Simulation summary

r²SCAN+rVV10 run on MgHg2Zn2Se5 [I-4m2] finished: ΔH_f = -0.69 eV per atom
PBEsol run on rhombohedral HgMg2S2Se [#160] finished: ΔH_f = -0.98 eV per atom
MACE-MPA-0 (machine-learned potential) run on monoclinic Sr5CaO6 [#12] finished: ΔH_f = -2.88 eV per atom
HSE06 run on hexagonal Ba2PdAuP2 [#187] finished: ΔH_f = -1.04 eV per atom
PET-MAD-S 1.6 (machine-learned potential) run on rhombohedral Cd2Zn5Te7 [#160] finished: ΔH_f = -0.57 eV per atom
r2SCAN run on GaGeAs [R-3m] finished: ΔH_f = -0.22 eV per atom
PBEsol+SOC run on orthorhombic Ca2SnP2 [#36] (remark: doubtful: it includes the strain energy of another functional's geometry) finished: ΔH_f = -0.82 eV per atom
SevenNet-0+D3(BJ) (machine-learned potential) run on trigonal Pb3Zr2SnO9 [#156] finished: ΔH_f = -2.20 eV per atom
r²SCAN+D3(BJ) run on rhombohedral KNbS3 [#148] finished: ΔH_f = -1.31 eV per atom
r²SCAN+rVV10 run on CaSc2Pd3 [P4/mmm] finished: ΔH_f = -0.85 eV per atom
LDA run on CdHg2STe2 [P3m1] finished: ΔH_f = -0.27 eV per atom
r2SCAN run on tetragonal BaMg4Ga2Al [#123] finished: ΔH_f = -0.21 eV per atom
optB88-vdW run on tetragonal SrPdZnAl2 [#107] finished: ΔH_f = -0.58 eV per atom
PBEsol run on PdAl4Si [P4/mmm] finished: ΔH_f = -0.31 eV per atom
HSE06 run on tetragonal Hf2Ga [#139] (remark: doubtful: it includes the strain energy of another functional's geometry) finished: ΔH_f = -0.37 eV per atom
r2SCAN run on Mg3HgO4 [R-3m] finished: ΔH_f = -2.27 eV per atom
HSE06 run on tetragonal TaAgZnIn [#99] finished: ΔH_f = 0.01 eV per atom
LDA run on orthorhombic LiNaNb2O6 [#25] (remark: doubtful: it includes the strain energy of another functional's geometry) finished: ΔH_f = -2.82 eV per atom
r2SCAN run on rhombohedral NaSrP [#166] finished: ΔH_f = -0.93 eV per atom
LDA run on tetragonal bismuth niobate (BiNbO4) [#141] (remark: doubtful: it includes the strain energy of another functional's geometry) finished: ΔH_f = -2.34 eV per atom
RPA@r²SCAN run on tetragonal KAgO [#129] finished: ΔH_f = -0.61 eV per atom
vdW-DF3-opt1 run on trigonal Cd5MgS5Se [#156] (remark: doubtful: it includes the strain energy of another functional's geometry) finished: ΔH_f = -0.80 eV per atom
SCAN run on rhombohedral Mg2CdZn2Se5 [#160] (remark: doubtful: it includes the strain energy of another functional's geometry) finished: ΔH_f = -1.01 eV per atom
PBEsol run on orthorhombic Zr2Fe2Al [#71] finished: ΔH_f = -0.37 eV per atom
PET-OMAD-S (machine-learned potential) run on YAu2 [I4/mmm] finished: ΔH_f = -0.87 eV per atom [expt.: formation enthalpy = -0.8768 eV/atom (high-temperature direct synthesis calorimetry)]
r²SCAN+D3(BJ) run on monoclinic ZnCdSn3O8 [#8] finished: ΔH_f = -1.70 eV per atom
r²SCAN+rVV10 run on monoclinic NbTeSe4 [#15] (remark: doubtful: it includes the strain energy of another functional's geometry) finished: ΔH_f = -0.41 eV per atom
r2SCAN run on hexagonal LaCu2Si3 [#191] finished: ΔH_f = -0.30 eV per atom
PBEsol run on tetragonal AgLi2PS4 [#121] finished: ΔH_f = -0.71 eV per atom
r²SCAN+D4 run on K3RbBr4 [Cmmm] finished: ΔH_f = -2.11 eV per atom
PET-OMat-S (machine-learned potential) run on Pb4SSe2Te [P-4m2] finished: ΔH_f = -0.36 eV per atom
HSE06 run on trigonal cesium hexachlorozirconate (Cs2ZrCl6) [#164] finished: ΔH_f = -2.16 eV per atom [expt.: Cs2ZrCl6 (Fm-3m): formation enthalpy = -1992 kJ/mol (298 K)]